{"formula": "L12 Fe3Al", "xc": "DFT-r2SCAN", "formation energy [eV per atom]": -0.17, "experimental value": "Fe3Al (Fm-3m): formation enthalpy = -78 kJ/mol (assessed experimental data)"}
{"formula": "ordered InAs0.25P0.75", "sg": "#38", "xc": "G0W0 with spin-orbit coupling", "computed band gap [eV]": 1.07}